Simulation summary

compound & space group & case & theory & remark & result & lab value \\
\hline
hexagonal Zr4AuHgC2 & #187 & - & WC & doubtful: it includes the strain energy of another functional's geometry & formation energy from the elements -0.73 eV/atom & - \\
orthorhombic Y4AsP2Sb & #74 & Imma-type order, 62% pairs of dissimilar atoms & r²SCAN & - & formation energy from the elements -1.68 eV/atom & - \\
rhombohedral YAgO2 & #166 & - & RPA@r2SCAN & - & formation energy from the elements -2.50 eV/atom & - \\
tetragonal Y2W & #139 & - & rMS-RPBEl & - & average DOS within approximately ±0.2 eV of the Fermi level 1.480 states/eV per atom; Fermi-surface average of vF 3.335 10⁵ m/s & - \\
monoclinic Fe2Ir4Au3 & #12 & - & MGGAC & - & average DOS within approximately ±0.2 eV of the Fermi level 0.785 states/eV per atom; electron spin polarization in an energy window around EF -16.96 %; largest single-site spin moment (m_max) 3.313 Bohr magnetons & - \\
TiMo5 & Cmmm & on the lattice of HfMo5 & HSEsol+SOC & - & average DOS within approximately ±0.2 eV of the Fermi level 0.394 states/eV per atom & - \\
hexagonal Y2Rh6Al3B & #187 & - & HSE06 & - & computed band-gap energy 0.00 eV & - \\
orthorhombic Ru2RhAgAl6 & #38 & - & PET-OMat-S (machine-learned potential) & - & lowest zone-center optical phonon frequency (negative if imaginary) 66.95 1/cm & - \\
cubic Y6In2O & #225 & - & PBEsol & - & lowest zone-center optical phonon frequency (negative if imaginary) 59.29 1/cm & - \\
AuPd2CuSn2 & P3m1 & +1% uniaxial strain along [1-100], other dimensions held & r2SCAN+D3(BJ)+SOC & - & average DOS within approximately ±0.2 eV of the Fermi level 0.288 states/eV per atom; elastic strain energy 0.968 meV/atom; uniaxial stress (tension positive) 1.830 GPa & - \\
rhombohedral SmInTe2 & #166 & - & PBEsol & - & volumetric mass density 6.650 g/cm^3; mean nearest-neighbour distance 3.173 angstrom; a 4.414 angstrom; c-axis lattice parameter 23.10 angstrom; avg. NN distance at the In site (6 neighbors) 3.237 angstrom & - \\
alpha-CaF2 & - & under uniaxial strain of +0.5% in the [111] direction & PBEsol & - & mh* (harmonic average over directions) 1.933 m_0; elastic strain energy 0.088 meV/atom; uniaxial stress (tension positive) 0.430 GPa & - \\
monoclinic K2TlInSb2 & #8 & cell parameters taken from K2AlInSb2 & HSE06 & - & θD^el 109.6 K & - \\
tetragonal YNbS4 & #88 & - & GW (G0W0 from r2SCAN) & - & computed band-gap energy 1.94 eV & - \\
tetragonal ordered In0.5Ga0.5Sb & #123 & under uniaxial strain of +3% in the [110] direction & PBEsol & - & average DOS within approximately ±0.2 eV of the Fermi level 0.580 states/eV per atom; Fermi-surface average of vF 8.611 10⁵ m/s & - \\
Fe4Ni5 & I4/m & at 5 GPa & r²SCAN & - & magnetization M 1.62 μB/atom & - \\
HfSe2 & Pca21 & - & r²SCAN & - & volume 22.8 Å3/atom & - \\
monoclinic ZnVO3 & #15 & FM & r²SCAN & - & average DOS within approximately ±0.4 eV of the Fermi level 0.280 states/eV per atom; electron spin polarization in an energy window around EF 99.77 %; largest single-site spin moment (m_max) 1.401 Bohr magnetons & - \\
tetragonal CrMn8 & #139 & - & GAM & doubtful: a missing or small moment may come from starting with too little spin, or none & volume 10.7 Å3/atom & - \\
orthorhombic Co5Al2In & #65 & - & PBEsol & - & magnetization M 0.56 μB/atom & - \\
hexagonal W3Co2Al3 & #189 & (11-20)-plane biaxial strain: +2.4%, cell clamped out of plane & HSE06 & - & average DOS within approximately ±0.2 eV of the Fermi level 0.407 states/eV per atom; elastic strain energy 25.09 meV/atom; mean in-plane stress (negative in compression) 11.22 GPa & - \\
rhombohedral Zn2GeO4 & #148 & under uniaxial strain of -3% in the [0001] direction & r²SCAN & without LO-TO splitting & maximum zone-center phonon frequency (no LO-TO splitting) 806 1/cm & unstrained Zn2GeO4 (R-3): highest zone-centre phonon 802 cm⁻¹ (micro-Raman) \\
CaTl2Se2O8 & R-3m & - & PBEsol & without LO-TO splitting & maximum zone-center phonon frequency (no LO-TO splitting) 873 1/cm & - \\
orthorhombic CuHg2InS4 & #31 & - & r²SCAN & - & volume 23.5 Å3/atom & - \\